Zr5Te4 (I4/m) by DFT-r2SCAN (remark: metallic, and in good metals electrons carry most of the heat) => electronic contribution to the thermal conductivity at 300 K (Wiedemann–Franz law) 8.9 W m-1 K-1, K/μ 2.07, speed of sound (longitudinal) 4.12 km s⁻¹, S-wave velocity V_S 2.23 km s⁻¹, average speed of sound 2.49 km s⁻¹, Debye temperature T_D 252 K, minimum lattice thermal conductivity 0.55 W m-1 K-1
YbCdPb (P-62m) by DFT-r2SCAN (remark: metallic, and in good metals electrons carry most of the heat) => electronic contribution to the thermal conductivity at 300 K (Wiedemann–Franz law) 10 W m-1 K-1, K/μ 2.14, speed of sound (longitudinal) 2.78 km s⁻¹, S-wave velocity V_S 1.49 km s⁻¹, average speed of sound 1.66 km s⁻¹, Debye temperature T_D 165 K, minimum lattice thermal conductivity 0.36 W m-1 K-1
Y2Zn3Al (Cm) by DFT-r2SCAN (remark: metallic, and in good metals electrons carry most of the heat) => electronic contribution to the thermal conductivity at 300 K (Wiedemann–Franz law) 19 W m-1 K-1, K/μ 1.44, speed of sound (longitudinal) 5.07 km s⁻¹, S-wave velocity V_S 3.04 km s⁻¹, average speed of sound 3.37 km s⁻¹, Debye temperature T_D 369 K, minimum lattice thermal conductivity 0.84 W m-1 K-1
Ti4Ru3Al (Pmmm) by DFT-r2SCAN (remark: metallic, and in good metals electrons carry most of the heat) => electronic contribution to the thermal conductivity at 300 K (Wiedemann–Franz law) 24 W m-1 K-1, K/μ 2.18, speed of sound (longitudinal) 6.60 km s⁻¹, S-wave velocity V_S 3.52 km s⁻¹, average speed of sound 3.93 km s⁻¹, Debye temperature T_D 477 K, minimum lattice thermal conductivity 1.3 W m-1 K-1
LuFe4B (P6/mmm) by DFT-r2SCAN (remark: metallic, and in good metals electrons carry most of the heat) => PBEsol Wiedemann-Franz electronic thermal conductivity κ_el at 300 K 23 W m-1 K-1, K/μ 1.73, speed of sound (longitudinal) 5.67 km s⁻¹, S-wave velocity V_S 3.24 km s⁻¹, average speed of sound 3.60 km s⁻¹, Debye temperature T_D 459 K, minimum lattice thermal conductivity 1.2 W m-1 K-1
Ti2Al (P63/mmc) by DFT-r2SCAN (remark: metallic, and in good metals electrons carry most of the heat) => electronic contribution to the thermal conductivity at 300 K (Wiedemann–Franz law) 13 W m-1 K-1, K/μ 1.62, speed of sound (longitudinal) 7.35 km s⁻¹, S-wave velocity V_S 4.28 km s⁻¹, average speed of sound 4.75 km s⁻¹, Debye temperature T_D 556 K, minimum lattice thermal conductivity 1.4 W m-1 K-1
Ta2W2Ru (I4/mmm) by DFT-r2SCAN (remark: metallic, and in good metals electrons carry most of the heat) => electronic contribution to the thermal conductivity at 300 K (Wiedemann–Franz law) 24 W m-1 K-1, K/μ 2.58, speed of sound (longitudinal) 4.99 km s⁻¹, S-wave velocity V_S 2.52 km s⁻¹, average speed of sound 2.83 km s⁻¹, Debye temperature T_D 333 K, minimum lattice thermal conductivity 0.87 W m-1 K-1
titanium carbosilicide MAX phase by DFT-r2SCAN (remark: metallic, and in good metals electrons carry most of the heat) => electronic contribution to the thermal conductivity at 300 K (Wiedemann–Franz law) 39 W m-1 K-1, K/μ 1.31, speed of sound (longitudinal) 9.31 km s⁻¹, S-wave velocity V_S 5.73 km s⁻¹, average speed of sound 6.32 km s⁻¹, Debye temperature T_D 822 K, minimum lattice thermal conductivity 2.2 W m-1 K-1; vs observed: longitudinal speed of sound 9.19 km/s (at room temperature, by resonant ultrasound spectroscopy, on a polycrystal), transverse speed of sound 5.57 km/s (312 MAX phase), mean speed of sound 6.2 km/s (polycrystal), Debye temperature 784 K (polycrystal, from elastic constants, ultrasonic pulse-echo)
Zr2MoAu (P4/mmm) by DFT-r2SCAN (remark: metallic, and in good metals electrons carry most of the heat) => electronic contribution to the thermal conductivity at 300 K (Wiedemann–Franz law) 26 W m-1 K-1, K/μ 3.63, speed of sound (longitudinal) 4.44 km s⁻¹, S-wave velocity V_S 1.99 km s⁻¹, average speed of sound 2.25 km s⁻¹, Debye temperature T_D 250 K, minimum lattice thermal conductivity 0.65 W m-1 K-1
Sc2Ni2Si (Immm) by DFT-r2SCAN (remark: metallic, and in good metals electrons carry most of the heat) => electronic contribution to the thermal conductivity at 300 K (Wiedemann–Franz law) 24 W m-1 K-1, K/μ 2.76, speed of sound (longitudinal) 6.14 km s⁻¹, S-wave velocity V_S 3.03 km s⁻¹, average speed of sound 3.41 km s⁻¹, Debye temperature T_D 409 K, minimum lattice thermal conductivity 1.1 W m-1 K-1
Sc3O (P63/mcm) by DFT-r2SCAN (remark: metallic, and in good metals electrons carry most of the heat) => electronic contribution to the thermal conductivity at 300 K (Wiedemann–Franz law) 16 W m-1 K-1, K/μ 1.58, speed of sound (longitudinal) 6.84 km s⁻¹, S-wave velocity V_S 4.01 km s⁻¹, average speed of sound 4.45 km s⁻¹, Debye temperature T_D 502 K, minimum lattice thermal conductivity 1.2 W m-1 K-1
Ti2NiAu (P4mm) by DFT-r2SCAN (remark: metallic, and in good metals electrons carry most of the heat) => electronic contribution to the thermal conductivity at 300 K (Wiedemann–Franz law) 30 W m-1 K-1, K/μ 2.46, speed of sound (longitudinal) 5.01 km s⁻¹, S-wave velocity V_S 2.57 km s⁻¹, average speed of sound 2.88 km s⁻¹, Debye temperature T_D 347 K, minimum lattice thermal conductivity 0.92 W m-1 K-1